Computed values

BEEF-vdW run on LaAuInGa2 intermetallic (Imm2) finished: DOS within ~0.2 eV of EF = 0.337 states/eV per atom
DFT (r2SCAN) run on Pb5Ge6C (Pm), in the Sn5Ge6C lattice finished: avg. NN distance rNN = 2.514 Å, mean first-shell distance ⟨R⟩ for the Pb site = 2.977 Å
BEEF-vdW run on RuCo6 intermetallic (C2/m), +1% equibiaxial strain in (100) finished: magnetization M = 1.4 μB per atom
DFT (r2SCAN) run on TaCoNi2 (Amm2), +1.5% biaxial strain in the (001) plane finished: mean atomic volume = 12 Å³ per atom
EAM (force field) run on PtAu4Mg4 intermetallic (I4/mmm) (remark: doubtful: it relaxed to a cell whose proportions differ from the given one's by over 8%) finished: frequency of the lowest Γ-point optical mode (negative values denote imaginary frequencies) = 25.98 1/cm
PET-OMat-S (machine-learned potential) run on Fe5WSi4 (iron tungsten silicide) (P4/mmm) finished: modulus of rigidity (Hill average) = 132.2 GPa, Hill-averaged Young's modulus = 336.4 GPa, C11 = 449.9 GPa, C12 = 142.8 GPa, C13 = 151.1 GPa, C33 = 430.4 GPa
DFT (LDA) run on trigonal Se (P3121), +4.5% uniaxial strain along [11-20] (remark: doubtful: it relaxed to a cell whose proportions differ from the given one's by over 8%) finished: mean atomic volume = 23 Å³ per atom [experimental value: unstrained Se (P3221): volume 27.10 Å³/atom (diffraction)]
DFT-PBEsol run on HfTaO4 (C2/m) finished: DOS within ~0.4 eV of EF = 0.249 states/eV per atom
DFT (r2SCAN) run on BeCu2SiTeSe3 (P1) (remark: doubtful: it includes the strain energy of another functional's geometry) finished: formation energy from the elements = -0.4 eV per atom
mBEEF run on Bi8SeS5 (C2/m) finished: DOS within ~0.4 eV of EF = 0.199 states/eV per atom
DFT (r2SCAN) run on CeRu2CP (Cmcm), +2.25% biaxial (001) strain at constant perpendicular cell length finished: theoretical Eg = 0.0 eV
r2SCAN+D3(BJ) run on S (Cmcm) finished: absorption edge at α = 10 μm⁻¹ = 1.744 eV, reflectance R at λ = 589 nm = 34.27 %, index of refraction n for 589 nm light = 3.639, imaginary part of the refractive index at 589 nm = 0.790, index of refraction n for 193 nm light = 1.883, imaginary part of the refractive index at 193 nm = 0.548 [experimental value: S (Fddd): refractive index 2.038 (native sulphur)]
DFT (LDA) run on Ga2S2ClI (Pmm2) finished: average electron effective mass = 1.03 m_e
DFT-PBEsol run on Pu (P63/m) (remark: doubtful) finished: mean atomic volume = 19 Å³ per atom [experimental value: Pu (P21/m): volume 20.03 Å³/atom (diffraction)]
DFT-PBEsol run on MgMoN2 (magnesium molybdenum nitride) (P63/mmc), sheared by +1.5% between the [11-20] and [0001] axes finished: absorption edge at α = 10 μm⁻¹ = 2.135 eV, reflectance R at λ = 589 nm = 39.81 %, index of refraction n for 589 nm light = 4.379, imaginary part of the refractive index at 589 nm = 0.409, index of refraction n for 193 nm light = 2.487, imaginary part of the refractive index at 193 nm = 2.063
PBEsol+SOC run on Ba2IrScO6 (barium iridium scandium oxide) (Fm-3m) (remark: doubtful: a missing or small moment may come from starting with too little spin, or none) finished: largest on-site spin moment = 0.004 μ_B